First-principles data

Crystal, Symmetry, Case, Method, Remark, Result, lab value
Ba2TiSnO6, P4/mmm, -3% (110) biaxial strain, HSEsol, -, computed minimum direct band gap 3.301 eV, -
Ba2PbO4, Pbam, on the lattice of Sr2PbO4, r²SCAN, -, "average nearest-neighbor distance 2.254 Å; ⟨d_NN⟩ (Ba site, 7-fold coordination) 2.624 Å", -
NaCl-type CdTe, -, -, PET-OMAD-S (machine-learned potential), -, cell volume per atom 27 A^3/atom, CdTe (F-43m): volume = 34.01 Å³/atom (diffraction)
Ga4AlP5, Imm2, -2.4% (001) biaxial strain, PET-OMat-S (machine-learned potential), -, cell volume per atom 20 A^3/atom, -
LaAgOS, P3m1, +0.8% (0001) biaxial strain, PET-OMat-S (machine-learned potential), -, cell volume per atom 23 A^3/atom, unstrained LaAgOS (P4/nmm): volume = 18.74 Å³/atom (diffraction)
Ni3Cu3Sn2, Pmm2, -, PBE, -, ΔH_f -0.1 eV/atom, -
ScLuAl2O6, I-42m, -, MACE-MPA-0 (machine-learned potential), -, cell volume per atom 10 A^3/atom, -
IrPtNi2Si4, Pm, [001] axis strained uniaxially by +0.5%, MACE-MPA-0 (machine-learned potential), -, cell volume per atom 14 A^3/atom, -
KAuBr2, P-3m1, -, PBE, -, minimum optical phonon frequency ω_min at the Γ point (imaginary modes negative) 12.25 cm⁻¹, -
monoclinic Ag2CO3, -, +3.6% shear deformation between [100] and [010], PBE, -, average nearest-neighbor distance 1.604 Å; shortest O–neighbor distance in the first coordination shell 1.295 Å; longest O–X distance (X = first-shell neighbor) 1.313 Å, -
Nb4V2C3N3, P3m1, -, PET-OMat-S (machine-learned potential), without LO-TO splitting, highest Γ-point phonon frequency 654 cm⁻¹, -
TbNi4Si, Cmmm, -, PBE, -, a-axis lattice constant 5.076 Å; unit cell dimension b 8.175 Å; lattice parameter c 3.958 Å; calculated density 8.528 g/cm³; average nearest-neighbor distance 2.450 Å; shortest Si–neighbor distance in the first coordination shell 2.365 Å, "a = 5.058, b = 8.213, c = 3.948 Å (298 K, powder X-ray diffraction, on the paper's own axes)"